| formula | symmetry | system | theory | cell volume per atom [Å^3/atom] | lab value |
|---|---|---|---|---|---|
| tetragonal RuVZrSi2 | I-4m2 | - | GGA-PBEsol | 15 | - |
| rock-salt CaTe | Fm-3m | - | PET-OMat-S (machine-learned potential) | 33 | volume 31.93 Å³/atom (diffraction) |
| trigonal ordered InP0.5Sb0.5 | P3m1 | - | GGA-PBEsol | 30 | - |
| orthorhombic BaI2 | Pnma | - | MACE-MPA-0 (machine-learned potential) | 44 | volume 42.18 Å³/atom (diffraction) |
| orthorhombic Ti3NbSi4 | Pmmm | +0.75% (100) biaxial strain | GGA-PBE | 15 | - |
| cubic AlKO2 | Fd-3m | - | PET-MAD-S 1.6 (machine-learned potential) | 16 | AlKO2 (Pbca): volume 14.35 Å³/atom (300 K, diffraction) |
| trigonal HfSSe | P3m1 | -1% (0001) biaxial strain | LDA | 21 | - |
| TiWPS | P-6m2 | - | GGA-PBEsol | 15 | - |